Pd6ScO8 in Fm-3m was studied in r2SCAN, where its electron-phonon coupling strength equals 0.13, its percentage of the electron-phonon coupling constant λ from the three lowest branches equals 50 %, its critical temperature for superconductivity equals 0.00 K, its anisotropic T$_{c}$ equals 0.00 K, its Sommerfeld constant γ including the electron-phonon factor (1 + λ) equals 23 mJ/(K² mol of formula units) and its N_↑(E$_{F}$) + N_↓(E$_{F}$) equals 0.56 per eV per atom.

MnCu3 in I4/mmm was studied in PBEsol, where its λ$_{ep}$ (minority spin) equals 0.19 and its minority-spin transport electron-phonon coupling constant equals 0.23.

Within r2SCAN, Sm3Rh2 in R-3 is found to have an electron-phonon coupling strength of 0.53, a percentage of the electron-phonon coupling constant λ from the three lowest branches of 18 %, a superconducting T$_{c}$ without 4f moments of 0.80 K, an anisotropic superconducting T$_{c}$ neglecting 4f magnetic moments of 0.84 K, a McMillan T$_{c}$ neglecting 4f magnetic moments of 0.91 K and an Allen–Dynes T$_{c}$ neglecting 4f magnetic moments of 0.93 K.

Within PBEsol with spin–orbit coupling, hexagonal NiHf$_{6}$Sb$_{2}$ in P-62m is found to have an electron-phonon coupling strength of 0.33, a percentage of the electron-phonon coupling constant λ from the three lowest branches of 27 %, a critical temperature for superconductivity of 0.00 K, an anisotropic T$_{c}$ of 0.00 K, a Sommerfeld constant γ including the electron-phonon factor (1 + λ) of 17 mJ/(K² mol of formula units) and a N_↑(E$_{F}$) + N_↓(E$_{F}$) of 0.60 per eV per atom.

Within r2SCAN, rhombohedral PtTe in R-3m is found to have an electron-phonon coupling strength of 0.42, a percentage of the electron-phonon coupling constant λ from the three lowest branches of 56 %, a critical temperature for superconductivity of 0.22 K, an anisotropic T$_{c}$ of 0.24 K, a critical temperature T$_{c}$ estimated with McMillan's equation of 0.27 K and a superconducting transition temperature from the Allen–Dynes formula of 0.27 K. In experiments on PtTe (R-3m), the superconducting temperature is 0.57 K (by resistivity, susceptibility and heat capacity, on single crystals).

Zn2EuAs2 in P-3m1 was studied in PBEsol, where its λ$_{ep}$ (minority spin) equals 0.031 and its minority-spin transport electron-phonon coupling constant equals 0.032.

tetragonal PtSrGe$_{3}$ in I4mm was studied in r2SCAN, where its electron-phonon coupling strength equals 0.44, its percentage of the electron-phonon coupling constant λ from the three lowest branches equals 28 %, its critical temperature for superconductivity equals 0.48 K, its anisotropic T$_{c}$ equals 0.51 K, its critical temperature T$_{c}$ estimated with McMillan's equation equals 0.56 K and its superconducting transition temperature from the Allen–Dynes formula equals 0.57 K. Experimentally, it has a superconducting temperature of 1 K (BaNiSn3 type, polycrystal, resistivity).

hexagonal Zn$_{5}$Nd in P6/mmm was studied in r2SCAN, where its electron-phonon coupling strength equals 0.51, its percentage of the electron-phonon coupling constant λ from the three lowest branches equals 44 %, its superconducting T$_{c}$ without 4f moments equals 0.87 K, its anisotropic superconducting T$_{c}$ neglecting 4f magnetic moments equals 1.0 K, its McMillan T$_{c}$ neglecting 4f magnetic moments equals 1.0 K and its Allen–Dynes T$_{c}$ neglecting 4f magnetic moments equals 1.0 K.

Within r2SCAN, tetragonal WNbTa$_{4}$ in P4/mmm is found to have an electron-phonon coupling strength of 0.78, a percentage of the electron-phonon coupling constant λ from the three lowest branches of 29 %, a critical temperature for superconductivity of 5.3 K, an anisotropic T$_{c}$ of 5.5 K, a critical temperature T$_{c}$ estimated with McMillan's equation of 5.6 K and a superconducting transition temperature from the Allen–Dynes formula of 5.8 K.

Pd3S8 in R-3 was studied in r2SCAN, where its electron-phonon coupling strength equals 0.45, its percentage of the electron-phonon coupling constant λ from the three lowest branches equals 19 %, its critical temperature for superconductivity equals 0.69 K, its anisotropic T$_{c}$ equals 0.69 K, its critical temperature T$_{c}$ estimated with McMillan's equation equals 0.84 K and its superconducting transition temperature from the Allen–Dynes formula equals 0.86 K.

tetragonal PtPd$_{4}$MnP in P4/mmm was studied in PBEsol, where its λ$_{ep}$ (minority spin) equals 0.092 and its minority-spin transport electron-phonon coupling constant equals 0.094.

Within r2SCAN, monoclinic chromium diphosphide in C2/m is found to have an electron-phonon coupling strength of 0.21, a percentage of the electron-phonon coupling constant λ from the three lowest branches of 36 %, a critical temperature for superconductivity of 0.00 K, an anisotropic T$_{c}$ of 0.00 K, a Sommerfeld constant γ including the electron-phonon factor (1 + λ) of 1.7 mJ/(K² mol of formula units) and a N_↑(E$_{F}$) + N_↓(E$_{F}$) of 0.20 per eV per atom.